PBEsol gives Pt3Ge2 (Cmcm, no. 63) a near-Fermi-level density of states (DOS, window half-width ≈ 0.4 eV) of 0.395 states/eV per atom. r²SCAN predicts that the (0001) surface of Ca3InN3 (P63/m) (10.0 Å film) has a VBM depth below vacuum of 4.11 eV. SOGGA gives a (110)-cut slab of CrMnIrSi (thickness of about 8 Å, with substitution of the outermost Cr by Nb) (remark: doubtful) a total magnetic moment per atom of 0.49 μ_B/atom. PBEsol gives La on the Ba site (LaBa) (4-fold site) in Ba4Mg3 (I4/mmm, no. 139) (on 1 of 20 sublattice sites) a ΔE_sub of 0.45 eV. LAK gives a nanosheet of Bi2Sb2Se3Te3 a VBM depth below vacuum of 5.41 eV. HSE06 gives Al on the Si site (AlSi) in ZnTiSiO5 (Cc, no. 9) (on 1 of 4 sublattice sites) a ΔE_sub of 2.54 eV. MS-PBEl gives Ge substituting for Zn in Cu2ZnSnS4 (I-4) (1 in 4) (remark: doubtful: it includes the strain energy of another functional's geometry) a ΔE_sub of 2.08 eV. r²SCAN+D3(BJ)-ATM gives Cd on the Ga site (CdGa) (site 2 of 3) in Ga2AlSb3 (Pmm2, no. 25) (on 1 of 8 sublattice sites) a ΔE_sub of 0.78 eV. LDA gives a (110)-cut slab of Au2Al (approximately 10 Å thick) a work function of 4.79 eV. PBEsol gives NbV4W5 (110) (P4/mmm, no. 123) (thickness t = 8.7 Å) a surface energy of 3.09 J/m2. r²SCANh gives Zn on the Al site (ZnAl) (site 4 of 4) in InAl2P3 (P3m1, no. 156) (on 1 of 16 sublattice sites) a calculated energy separation between the highest filled and lowest empty states of 0.000 eV. PBEsol predicts that Hf4NbMoC2N4 (P1, no. 1) has a near-Fermi-level density of states (DOS, window half-width ≈ 0.4 eV) of 0.361 states/eV per atom and an alloy formation enthalpy from the Amm2 parent compounds Hf4NbMoN6 and Hf4NbMoC6 of -9.867 meV per atom. HSE06 predicts that In substituting for Ge (9-fold site) in ScNi6Ge4 (P-6m2) (1 in 12) (remark: doubtful: the average over energy may be far from the value at the Fermi level itself, and can even change the other way) has a near-Fermi-level density of states (DOS, window half-width ≈ 0.4 eV) of 0.354 states/eV per atom. PBEsol gives a potassium-on-rubidium substitution in Bi3Mg4Rb (P4/mmm, #123) (1 out of 4) a calculated largest eigenvalue gap in the neighborhood of the Fermi level of 0.353 eV and a calculated energy separation between the highest filled and lowest empty states of 0.353 eV. r²SCAN predicts that NaPoSe2 (I41/amd, no. 141) has a volume of 27.1 Å^3/atom. PBEsol gives a neutral Mg-on-Nb antisite (site 1 of 2) in MgZrNb2O8 (C2) (24-atom cell, from the pure elements) a formation enthalpy of 7.76 eV. r²SCAN+rVV10 predicts that IrCo2Ga (F-43m, no. 216) has a total magnetic moment per atom of 0.95 μ_B/atom. SCAN+rVV10 predicts that a neutral In monovacancy (VIn) (site 1 of 3) in YSc3In3N7 (Cm, no. 8) (calculated in a cell of 42 atoms) (remark: doubtful: the moment doesn't fit the electron count, so bands are partly filled on this k-mesh) has a total magnetic moment per cell of 2.853 μ_B and a max. atomic spin moment ms of 0.381 μ_B. r²SCAN gives ScBi2S4Cl (C2/m, no. 12) a harmonic average of the effective mass of holes over crystal directions of 0.658 m_0. TASK gives Y2TiMnGa2B (Cm, no. 8) a total magnetic moment per atom of 0.42 μ_B/atom. SCAN+rVV10 gives MgMnTe2 (P-4m2, no. 115) (remark: not the ground state) a max. atomic spin moment ms of 4.424 μ_B. LDA predicts that a neutral Sc antisite on the Ir site (ScIr) in Sc3Ir2In3 (P-62m, no. 189) (supercell size: 24 atoms, reference: pure elements) (remark: doubtful: it includes the strain energy of another functional's geometry) has a formation enthalpy of 1.35 eV. vdW-DF-C09 predicts that Mn2Ga2Sn (0001) (P-3m1, no. 164) (thickness t = 9.9 Å) (remark: doubtful: it includes the strain energy of another functional's geometry) has a surface energy of 1.85 J/m2. LDA predicts that Fe2Sn13 (100) (P-1, no. 2) (thickness t = 13.6 Å) has a near-Fermi-level density of states (DOS, window half-width ≈ 0.2 eV) of 0.492 states/eV per atom. WC predicts that a neutral As interstitial (As_{i}) in Ga6AlAsSb6 (R3m, no. 160) (supercell size: 42 atoms, reference: pure elements) (remark: doubtful: it includes the strain energy of another functional's geometry) has a formation enthalpy of 2.28 eV. HISS gives Sr6Hf6HO17 (I422, no. 97) (remark: doubtful: the cell's symmetry or starting geometry may have kept it from a lower structure) a calculated largest eigenvalue gap in the neighborhood of the Fermi level of 5.894 eV and a calculated energy separation between the highest filled and lowest empty states of 0.000 eV. HSE06 gives AgZnPS4 (I-4, no. 82) a calculated direct gap Eg,dir of 3.747 eV. Experiment gives AgZnPS4 (Pna21) an optical gap of 2.76 eV (at an unstated temperature). r²SCAN predicts that Mg3MnO4 (100) (I4/mmm, no. 139) (thickness t = 6.4 Å) (remark: not the ground state) has a max. atomic spin moment ms of 4.316 μ_B. r²SCAN predicts that Cd on the In site (CdIn) (site 6 of 6) in In3P2Sb (Cm, no. 8) (on 1 of 18 sublattice sites) (remark: doubtful) has a ΔE_sub of 0.60 eV. HSE06 gives La2PdGa (110) (P4/mmm, no. 123) (thickness t = 12.9 Å) a work function of 2.76 eV. PBEsol gives ordered Hf0.5Ti0.5Se2 (110) (Imma, no. 74) (thickness t = 10.3 Å) a VBM depth below vacuum of 5.46 eV. HSE06 gives MnNi2Zn (110) (Fm-3m, no. 225) (thickness t = 8.0 Å) a total magnetic moment per atom of 1.34 μ_B/atom.